Calculated properties

ScZr3N (Pm-3m) / SOGGA11 / lowest optical phonon at the zone centre (negative if imaginary): 141.6 cm⁻¹
O8Sr6Zr (No. 225) / PBEsol / calculated band gap: 3.8 eV
GePb5Sn2 (No. 35) / PET-OMAD-S (machine-learned potential) / volume: 37 Å³ per atom
Cu2P2Zr (No. 164) / r2SCAN / volume: 15 Å³ per atom
NiGe (nickel germanide) (No. 129) / HSE06 / energy of formation: -0.2 eV per atom
Bi2CsRbZn2 (No. 99) / MACE-MPA-0 (machine-learned potential) (remark: without LO-TO splitting) / top optical phonon: 119 cm⁻¹
Cu4PdSr (No. 187) / HISS+SOC / density of states within about 0.2 eV of the Fermi level: 0.255 states/eV per atom
tetragonal potassium azide / HISS+SOC / calculated band gap: 6.1 eV
AuCMnSc2 (No. 123), P = 2 GPa / HSE06 (remark: not the ground state) / net moment: 0.7 μB per atom
CrNi5 (No. 189) / PBEsol+DMFT / largest lasting moment of a d shell in the paramagnet: 2.174 μB / largest instantaneous moment of a d shell: 2.914 μB / mass enhancement of the quasiparticles: 2.519
Cu4Si2Y (No. 139) / PBEsol / volume: 14 Å³ per atom
AuSn2 (No. 58) / HSE06 / volume: 25 Å³ per atom [expt.: AuSn2 (Pbca): volume 23.88 Å³/atom (diffraction)]
STeW (No. 216) / PBEsol / volume: 22 Å³ per atom
O3PdSr (No. 182) / PBEsol / static permittivity: 11
MoCo2 (Cmcm) / r2SCAN / lowest optical phonon at the zone centre (negative if imaginary): 123.0 cm⁻¹
AuGeSb (No. 198) / optB88-vdW (remark: doubtful: it includes the strain energy of another functional's geometry) / energy of formation: 0.1 eV per atom
Cr2Tl (I4/mmm) / r2SCAN / lattice constant a: 3.053 Å / lattice constant c: 9.591 Å / density: 11.46 g/cm³ / mean distance to the nearest neighbour: 2.552 Å
HfSn2Te6 (No. 164), +1% biaxial strain parallel to (0001) / rVV10 / density of states within about 0.2 eV of the Fermi level: 0.533 states/eV per atom / energy relative to the unstrained cell: 1.107 meV/atom / mean in-plane stress, positive in tension: 0.423 GPa
BiSeI (bismuth selenoiodide) (No. 12) / PET-OMAD-S+D3(BJ) (machine-learned potential) / energy of formation: -0.6 eV per atom [expt.: BiSeI (Pnma): formation enthalpy -102.7 kJ/mol (powder, 298 K, EMF of concentration cells)]
Li5O5V (No. 12) / r2SCAN+D3(BJ)-ATM / volume: 9 Å³ per atom
Ni2Si (dinickel silicide) (No. 225) / PBEsol+DMFT / largest lasting moment of a d shell in the paramagnet: 0.067 μB / largest instantaneous moment of a d shell: 0.981 μB / mass enhancement of the quasiparticles: 1.247
As4Ba3Cu2Mg2 (No. 164) / PET-OMat-S+D3(BJ) (machine-learned potential) / energy of formation: -0.8 eV per atom
AgCuF8Sr2 (No. 69) / PBEsol (remark: doubtful: two programs disagree under PBEsol) / net moment: 0.2 μB per atom
Al2InZn2 (No. 139) / r2SCAN+SOC / volume: 18 Å³ per atom
Ge3S6Se2Si (No. 1) / rVV10 (remark: doubtful: it relaxed to a cell whose proportions differ from the given one's by over 8%) / energy of formation: -0.4 eV per atom
KLiO4Zn3 (No. 8) / MACE-MPA-0 (machine-learned potential) / energy of formation: -1.6 eV per atom
Ba2BeN2 (No. 139), +1.5% uniaxial deformation along [100], cell otherwise fixed / HSE06 / calculated band gap: 1.6 eV
In (R-3m) / BEEF-vdW (remark: doubtful: it includes the strain energy of another functional's geometry) / energy relative to the I4/mmm structure: 6.53 meV/atom
Al4As2PSb (No. 82) / SevenNet-0+D3(BJ) (machine-learned potential) / shear modulus (Hill average): 29.30 GPa / Young's modulus (Hill average): 77.89 GPa / elastic constant C11: 101.6 GPa / elastic constant C12: 61.65 GPa / elastic constant C13: 62.87 GPa / elastic constant C33: 106.0 GPa
In2Mg6Ru (No. 189) / vdW-DF-cx / density of states within about 0.2 eV of the Fermi level: 0.507 states/eV per atom
CsNbBr6 (cesium hexabromoniobate(V)) (No. 166) / r2SCAN / mean electron mass: 0.92 electron masses
BaCu2Ge2Sc (No. 164) / r2SCAN / density: 6.075 g/cm³ / mean distance to the nearest neighbour: 2.693 Å / lattice constant a: 4.279 Å / lattice constant c: 7.835 Å / mean distance from the Sc site to its 12 nearest neighbours: 2.834 Å